| formula | space group | method | remark | result | experimental value |
|---|---|---|---|---|---|
| Rh5Ir4Cu | P4/mmm | r2SCAN | - | abs. cross section per particle volume (small sphere in water, 400–700 nm) 7.0 μm²/μm³; abs. cross section per particle volume (small sphere in water, 700–1350 nm) 1.7 μm²/μm³ | - |
| AlZnCu4 | C2/m | r2SCAN | - | ΔEf -0.14 eV/atom | - |
| AlTi4AsN2 | P-6m2 | r2SCAN | - | lightness (L*) 78; CIELAB a* -2; b* value 1; CIELAB chroma C* 2 | - |
| Al11CrCa | C2/m | r2SCAN | - | mean net atomic charge of Ca from Bader analysis 1.33 e; mean net atomic charge of Cr from Bader analysis -0.68 e; mean net atomic charge of Al from Bader analysis -0.06 e | - |
| BiGaIn4 | Immm | r2SCAN | - | number of 5s electrons per indium atom in filled states 1.4; indium 5s band centre (filled states only, Fermi level at zero) -4.44 eV; number of 5p electrons per indium atom in filled states 1.6; number of 4s electrons per gallium atom in filled states 1.2; gallium 4s band centre (filled states only, Fermi level at zero) -5.88 eV; number of 4p electrons per gallium atom in filled states 2.0 | - |
| Zn2NbHf | P4/mmm | r2SCAN | - | average interband ε₂ between 800 and 2500 nm 32 | - |
| PtV2Ge | P4/mmm | r2SCAN | - | DOS(EF) 0.48 per eV per atom | - |
| Ag2F5 | C2/m | r2SCAN shifted to the HSE06 gap | - | refractive index at 589 nm for light polarized at 24° to a 2.73; n(589 nm) at 60° from c 3.93; refractive index n along [010] at λ = 589 nm 4.69 | - |
| La3Te4 | I-43d | r2SCAN+rVV10 | metallic, and in good metals electrons carry most of the heat | κe at 300 K (Wiedemann–Franz, r2SCAN) 2.8 W/mK; bulk modulus divided by modulus of rigidity 2.27; longitudinal wave velocity 3.64 km/s; shear wave velocity 1.92 km/s; average sound speed v_avg 2.14 km/s; θ_Debye 201 K; minimum lattice thermal conductivity κ_min 0.41 W/mK | Debye temperature 205 K (calorimetric, low-temperature heat capacity) |
| Cu4Sc3Ge2 | P-62m | r2SCAN | - | bare conduction-electron plasma energy Ep 3.97 eV; lowest of the three principal unscreened plasma energies 3.46 eV; energy of the lowest-lying plasmon 15.39 eV; total solar absorptance of an opaque surface 47 %; visible light transmittance of a 10 nm film 24 %; spectral width of the indefinite-permittivity range 0.00 eV | - |
| In2Ag4Y3 | C2/m | r2SCAN | - | plasma energy 3.85 eV; Fermi velocity vF (rms) 4.91 ×10⁵ m/s; λ × ρ0 17.3 ×10⁻¹⁶ Ω m²; lowest free-carrier plasma energy 3.29 eV; largest principal value of ωp 4.23 eV; best-axis ρλ 14.7 ×10⁻¹⁶ Ω m² | - |
| GaTbRb2Si4O12 | C2/c | r2SCAN | - | energy offset between the first and second valence bands 0.00 eV | - |